DFT results

According to HSE, the Hf-Ti-In compound HfTiIn (space group #129) has a volume of 21.4 Å³ per atom.
According to LDA, antiperovskite La3AlC has a volume of 26.4 Å³ per atom.
According to PBE0-1/3, AgCuSc2Se4 (space group I-4) (at 4 GPa) has a volume of 24.5 Å³ per atom.
According to mBEEF, Zr8Fe3Ni (space group P422) has a volume of 18.3 Å³ per atom.
At the r2SCAN-L level, ScNiCuZn (space group F-43m) shows a volume of 14.1 Å³ per atom.
At the GGA-PBEsol level, Al4P2AsSb (space group #156) shows a volume of 23.0 Å³ per atom.
According to r²SCAN, RbHS (space group #63) (under an applied pressure of 6 GPa) has a volume of 19.4 Å³ per atom.
At the LDA level, the W-Ru-Co compound WRu2Co (space group #123) shows a volume of 12.8 Å³ per atom.
At the LDA level, Ga2BiSbO8 (space group #65) shows a volume of 11.2 Å³ per atom.
According to optB86b-vdW, SrZn2AlSi (space group Imm2) has a volume of 19.6 Å³ per atom.
According to r2SCAN+rVV10, Mn2AlGe (manganese aluminum germanide) (space group #107) has a volume of 13.2 Å³ per atom.
According to rVV10, K2Na2SnO4 (potassium sodium tin oxide) (space group #12) has a volume of 16.4 Å³ per atom.
At the EAM (force field) level, the Au-Pd compound AuPd3 (space group #25) shows a volume of 15.4 Å³ per atom.
At the GGA-PBEsol level, the Mo-Rh-Al compound MoRh2Al (space group #123) shows a volume of 13.7 Å³ per atom.
According to r2SCAN+D3(BJ), the Sr-Y-Al compound SrYAl4 (space group #216) has a volume of 21.3 Å³ per atom.
According to rev-vdW-DF2, the Ru-Al compound RuAl2 (space group #139) has a volume of 13.9 Å³ per atom.
At the GGA-PBEsol level, Sr2AuSb (space group P4/mmm) shows a volume of 29.2 Å³ per atom.
At the HSE level, K2NiF4-type Rb2MgF4 (space group #139) (+3% [100] uniaxial strain) shows a volume of 16.8 Å³ per atom.
According to LDA, WHf3S8 (tungsten hafnium sulfide) (space group #187) has a volume of 19.8 Å³ per atom.
According to r²SCAN, hexagonal LiO (space group P63/mmc) has a volume of 7.9 Å³ per atom. Experiment gives it a volume of 8.47 Å³/atom (diffraction).
According to HSE12s+SOC, ZrNbC2 (zirconium niobium carbide) (space group #160) has a volume of 12.2 Å³ per atom.
According to OFR2, Ti6Al3C2N (space group #8) has a volume of 13.5 Å³ per atom.
At the GGA-PBEsol level, CdAlAsSe (space group #160) shows a volume of 25.2 Å³ per atom.
At the GGA-PBEsol level, KN3 (potassium nitride) (space group #166) shows a volume of 20.0 Å³ per atom. Measurements on KN3 (I4/mcm) find a volume of 16.62 Å³/atom (diffraction).